| compound | space group | system | experiment | method | remark | result |
|---|---|---|---|---|---|---|
| Ca2CoC2N2 | C2/c | - | - | r2SCAN meta-GGA | - | lattice constant a 10.95 angstrom; lattice parameter b 7.292 angstrom; cell length c 4.904 angstrom |
| cubic manganese aluminum | Pm-3m, #221 | Zr_Mn, sublattice concentration 1/16 | - | r2SCAN meta-GGA | - | lattice constant a 3.065 angstrom; average distance from the dopant site to its 8 nearest neighbors 2.761 angstrom; relative variation of the volume per atom 3.435 % |
| monoclinic Cs₄O₄Pt | C2/m, #12 | - | - | r2SCAN meta-GGA | - | lattice constant a 10.29 angstrom; lattice parameter b 6.695 angstrom; cell length c 6.678 angstrom; density 5.998 g/cm³; average nearest-neighbor distance 2.383 angstrom; β (conventional cell) 107.8 degrees |
| cubic Ba₃Ga₄Ru₄ | I-43m, #217 | - | - | r2SCAN meta-GGA | - | lattice constant a 7.916 angstrom |
| orthorhombic ordered Mg₂.₅Zn₀.₅N₂ | Pmmn, #59 | S_N (6-fold site), sublattice concentration 1/16 | - | r2SCAN meta-GGA | - | lattice constant a 6.834 angstrom; lattice parameter b 7.157 angstrom; cell length c 5.190 angstrom; average distance from the dopant site to its 6 nearest neighbors 2.480 angstrom; relative variation of the volume per atom 4.545 % |
| Sr2AuO2Cl | R-3m | - | - | HSE06 hybrid DFT | - | lattice constant a 4.035 angstrom; cell length c 28.46 angstrom; density 5.459 g/cm³; average nearest-neighbor distance 2.331 angstrom; mean Sr–neighbor distance (3 nearest neighbors) 2.405 angstrom |
| HfS₂Se₂V | - | Bi_V in a sheet, sublattice concentration 1/6 | - | r2SCAN meta-GGA | - | lattice constant a 3.611 angstrom; lattice parameter b 6.230 angstrom; geometric thickness (center to center of the outermost atoms) 3.185 angstrom; average distance from the dopant site to its 6 nearest neighbors 2.812 angstrom; areal strain based on area per atom 3.570 % |
| tetragonal InIr₂Zr | I4/mmm, #139 | - | - | r2SCAN meta-GGA | - | lattice constant a 4.328 angstrom; cell length c 7.296 angstrom; density 14.35 g/cm³; average nearest-neighbor distance 2.830 angstrom; shortest interatomic distance 2.830 angstrom |
| C15 TaV₂ | Fd-3m, #227 | Bi_Ta, dopant: Bi, 12.5% | - | r2SCAN meta-GGA | - | lattice constant a 7.142 angstrom; average distance from the dopant site to its 16 nearest neighbors 3.055 angstrom; relative variation of the volume per atom 1.484 % |
| TaO2F | Ima2 | V substituting for Ta, 1 in 8 | - | GGA-PBEsol | - | lattice constant a 5.621 angstrom; lattice parameter b 5.632 angstrom; cell length c 7.562 angstrom; average distance from the dopant site to its 6 nearest neighbors 1.963 angstrom; relative variation of the volume per atom -1.523 % |
| Ba2FeWO6 | Fm-3m | - | a = 8.135 Å (diffraction) | r2SCAN meta-GGA | - | lattice constant a 8.093 angstrom |
| triclinic Gd₄Nb₄O₁₅P | P1, #1 | - | - | GGA-PBEsol | - | lattice constant a 6.686 angstrom; lattice parameter b 6.981 angstrom; cell length c 7.176 angstrom |
| Sr3ScCrO6 | R-3c | Cl substituting for O, 1 in 24 | - | r2SCAN meta-GGA | not the ground state | lattice constant a 9.793 angstrom; cell length c 10.96 angstrom; average distance from the dopant site to its 2 nearest neighbors 2.416 angstrom; relative variation of the volume per atom 2.354 % |
| AsSnTe₃ | - | atomically thin sheet | - | r2SCAN meta-GGA | - | lattice constant a 4.132 angstrom; geometric thickness (center to center of the outermost atoms) 7.136 angstrom |
| trigonal Ba₃Nb₂O₉Y | P-3m1, #164 | - | - | r2SCAN meta-GGA | - | lattice constant a 5.918 angstrom; cell length c 7.263 angstrom |
| monoclinic silica | C2/m, #12 | As_O (site 8 of 8), sublattice concentration 1/24 | - | HSE06 hybrid DFT | - | lattice constant a 10.24 angstrom; lattice parameter b 15.42 angstrom; cell length c 8.867 angstrom; average distance from the dopant site to its 2 nearest neighbors 2.310 angstrom; relative variation of the volume per atom -0.100 % |
| cubic AgPdY₂ | Fm-3m, #225 | Pb_Ag, dopant: Pb, 12.5% | - | r2SCAN meta-GGA | - | lattice constant a 7.149 angstrom; average distance from the dopant site to its 8 nearest neighbors 3.173 angstrom; relative variation of the volume per atom 1.401 % |
| cubic MnNi₂Zn | Fm-3m, #225 | Co_Ni, sublattice concentration 1/16 | - | GGA-PBEsol | - | lattice constant a 5.684 angstrom; average distance from the dopant site to its 8 nearest neighbors 2.455 angstrom; relative variation of the volume per atom -0.170 % |
| trigonal Cd₄Hg₂SeTe₅ | P3m1, #156 | P_Te (site 5 of 5), sublattice concentration 1/15 | - | r2SCAN meta-GGA | - | lattice constant a 4.556 angstrom; cell length c 22.35 angstrom; average distance from the dopant site to its 4 nearest neighbors 2.484 angstrom; relative variation of the volume per atom -2.197 % |
| A15 SnTa₃ | - | W_Sn, sublattice concentration 1/8 | - | r2SCAN meta-GGA | - | lattice constant a 5.283 angstrom; average distance from the dopant site to its 12 nearest neighbors 2.901 angstrom; relative variation of the volume per atom -0.624 % |
| Nb2Pd | Fmmm | Mo substituting for Nb, 1 in 18 | - | r2SCAN meta-GGA | - | lattice constant a 3.595 angstrom; lattice parameter b 4.266 angstrom; cell length c 13.06 angstrom; average distance from the dopant site to its 12 nearest neighbors 2.880 angstrom; relative variation of the volume per atom -0.536 % |
| Ni2Cu | C2/c | - | - | GGA-PBEsol | - | lattice constant a 7.403 angstrom; lattice parameter b 4.279 angstrom; cell length c 4.708 angstrom; density 9.378 g/cm³; average nearest-neighbor distance 2.453 angstrom; β (conventional cell) 120.8 degrees |
| LaPd4Se2 | P42/mnm | Cl substituting for Se, 1 in 8 | - | r2SCAN meta-GGA | - | lattice constant a 7.845 angstrom; cell length c 4.221 angstrom; average distance from the dopant site to its 6 nearest neighbors 2.900 angstrom; relative variation of the volume per atom 1.470 % |
| trigonal In₂MgRh₃ | P-3m1, #164 | Zn_In, sublattice concentration 1/12 | - | r2SCAN meta-GGA | - | lattice constant a 4.467 angstrom; cell length c 5.450 angstrom; average distance from the dopant site to its 8 nearest neighbors 2.681 angstrom; relative variation of the volume per atom -1.101 % |
| tetragonal ordered PbSe₀.₅S₀.₅ | P4/nmm, #129 | Bi_Pb (next to 1 S and 5 Se), sublattice concentration 1/16 | - | r2SCAN meta-GGA | - | lattice constant a 4.302 angstrom; cell length c 12.10 angstrom; average distance from the dopant site to its 6 nearest neighbors 2.969 angstrom; relative variation of the volume per atom -0.471 % |
| trigonal PtSe₆SnTi | P312, #149 | - | - | r2SCAN+rVV10 | - | lattice constant a 6.396 angstrom; cell length c 6.153 angstrom; density 6.365 g/cm³; average nearest-neighbor distance 2.550 angstrom; average interlayer spacing 6.153 angstrom |
| trigonal C₃Mo₄N₅Ti₄ | P3m1, #156 | W_Mo (site 2 of 4), dopant: W, 8.33% | - | r2SCAN meta-GGA | - | lattice constant a 2.923 angstrom; cell length c 21.85 angstrom; average distance from the dopant site to its 6 nearest neighbors 2.196 angstrom; relative variation of the volume per atom -0.003 % |
| monoclinic copper(II) orthovanadate | P2₁/c, #14 | Ta_V, sublattice concentration 1/4 | - | r2SCAN meta-GGA | not the ground state | lattice constant a 6.257 angstrom; lattice parameter b 8.024 angstrom; cell length c 6.500 angstrom; average distance from the dopant site to its 4 nearest neighbors 1.858 angstrom; relative variation of the volume per atom 2.694 % |
| tetragonal platinum(II) sulfide | P4₂/mmc, #131 | Na_Pt, sublattice concentration 1/16 | - | r2SCAN meta-GGA | - | lattice constant a 3.499 angstrom; cell length c 6.175 angstrom; average distance from the dopant site to its 4 nearest neighbors 2.599 angstrom; relative variation of the volume per atom 1.220 % |
| In5GaN6 | Cm | O substituting for N (site 6 of 6), 8.33% O | - | r2SCAN meta-GGA | - | lattice constant a 12.88 angstrom; lattice parameter b 3.500 angstrom; cell length c 8.269 angstrom; average distance from the dopant site to its 4 nearest neighbors 2.203 angstrom; relative variation of the volume per atom 1.155 % |
| monoclinic Ag₂Cs₃KSb₂ | Pm, #6 | Hg_Ag, sublattice concentration 1/8 | - | r2SCAN meta-GGA | - | lattice constant a 6.759 angstrom; lattice parameter b 6.685 angstrom; cell length c 7.553 angstrom; average distance from the dopant site to its 2 nearest neighbors 2.857 angstrom; relative variation of the volume per atom 0.742 % |
| PtPd4Ni4 | I4/mmm | - | - | GGA-PBEsol | - | lattice constant a 7.984 angstrom; cell length c 3.650 angstrom; density 12.21 g/cm³; average nearest-neighbor distance 2.596 angstrom; shortest interatomic distance 2.595 angstrom |